According to LDA, sphalerite-type CdSe (uniaxial strain ε = -1.5% along [110]) has a cell volume per atom of 27.4 Å^3/atom. In experiments on unstrained CdSe (P63mc), the volume is 28.05 Å³/atom (diffraction).
According to PBEsol+U, Na4ZnP2 (R-3m) has a cell volume per atom of 24.6 Å^3/atom.
According to OFR2, ordered Sc0.5In0.5N (Pmmn) has a cell volume per atom of 12.0 Å^3/atom.
According to PET-OMat-S (machine-learned potential), the Ca-Au-Zn compound Ca2AuZn2 (Immm) has a cell volume per atom of 23.1 Å^3/atom.
According to PBEsol, InAlSb2 (P-4m2) has a cell volume per atom of 31.6 Å^3/atom.
At the PBEsol level, Cu2AgPS4 (Pmn2_1) (uniaxial strain ε = +0.8% along [010]) shows a cell volume per atom of 18.0 Å^3/atom.
According to rVV10, SO3 (P2_1/c) (under biaxial strain of +1.5% in the (001) plane) has a cell volume per atom of 13.5 Å^3/atom. In experiments on unstrained SO3 (P21/c), the volume is 13.78 Å³/atom (diffraction).
At the PBEsol level, ordered Cd0.2Zn0.8S0.2Te0.8 (Imm2) shows a cell volume per atom of 27.1 Å^3/atom.
According to PET-MAD-S 1.6 (machine-learned potential), GaBAsSb (P3m1) has a cell volume per atom of 20.6 Å^3/atom.
At the HSEsol level, the chromium hafnium arsenide CrHfAs2 (P-3m1) shows a cell volume per atom of 18.0 Å^3/atom.
At the r2SCAN level, CsRbSr2As2 (P4mm) shows a cell volume per atom of 40.7 Å^3/atom.
At the r²SCAN+D3(BJ) level, the rubidium magnesium thallium fluoride RbMgTlF4 (I4mm) shows a cell volume per atom of 16.0 Å^3/atom.